Formula	Symmetry	System	Method	Remark	Result	observed
orthorhombic Hf3N2O3	Cmcm, orthorhombic	-0.75% axial strain in the [100] direction	vdW-DF-cx	-	calculated electronic band gap 3.3 eV	-
wurtzite Si0.5Ge0.5	P63mc, hexagonal	-1.2% axial strain in the [0001] direction	DFT-r2SCAN	-	cell volume per atom 21 Å³/atom	-
tetragonal Mn2FeNi	P4/mmm, tetragonal	-0.75% axial strain in the [110] direction	MACE-MPA-0 (machine-learned potential)	-	cell volume per atom 12 Å³/atom	-
monoclinic V2Mn2O5F7	C2, monoclinic	-	PBE+U	-	E_f -2.4 eV atom⁻¹	-
Pb3STe2	P-3m1	-	DFT-r2SCAN	doubtful: it includes the strain energy of another functional's geometry	E_f -0.5 eV atom⁻¹	-
monoclinic ordered AuGa1.5Al0.5P3	Cm, monoclinic	-	DFT-PBE	-	near-Fermi-level density of states (DOS, window half-width ≈ 0.4 eV) 0.273 states/eV per atom	-
fcc Fe	Fm-3m	-	DFT (LDA)	not the ground state; doubtful	cell volume per atom 10 Å³/atom	volume 11.89 Å³/atom (diffraction)
tetragonal CdAl7	P4/mmm, tetragonal	-	PET-OMat-S (machine-learned potential)	-	wavenumber of the lowest-lying optical phonon at the Brillouin zone centre (negative if imaginary) 89.84 cm^-1	-
MnFeNi6	P4/mmm	+1.5% biaxial strain in the (100) plane, other dimensions held	DFT-PBE	doubtful	mean biaxial stress (tension positive) 5.759 GPa	-
FePtGe2	P21	+2.4% biaxial strain in the (001) plane	DFT-PBE	-	maximum site-projected spin moment 1.710 μ_B; E_strained − E_unstrained 5.559 meV atom⁻¹; mean biaxial stress (tension positive) 2.269 GPa	-
tetragonal SmNiFeSn2	I-4m2, tetragonal	under 4 GPa	MACE-MPA-0 (machine-learned potential)	-	cell volume per atom 20 Å³/atom	-
rhombohedral Li2BiNbS6	R3, rhombohedral	-	SevenNet-l3i5 (machine-learned potential)	without LO-TO splitting	highest Γ-point phonon frequency 345 cm^-1	-
alpha-cobalt	P63/mmc, hexagonal	+3.6% isotropic strain within the (0001) plane	DFT-PBEsol	-	wavenumber of the lowest-lying optical phonon at the Brillouin zone centre (negative if imaginary) 154.9 cm^-1	-
A15 Ti3Ir	Pm-3n, cubic	-1% isotropic strain within the (111) plane	DFT-r2SCAN	-	near-Fermi-level density of states (DOS, window half-width ≈ 0.2 eV) 1.179 states/eV per atom; E_strained − E_unstrained -0.829 meV atom⁻¹; mean biaxial stress (tension positive) -0.396 GPa	-
FePdB2	Amm2	-1.2% biaxial strain in the (001) plane	PET-OMat-S (machine-learned potential)	-	cell volume per atom 9 Å³/atom	-
cubic SrMgFeH6	F-43m, cubic	-	DFT-PBEsol	-	electron band mass 0.87 m_0	-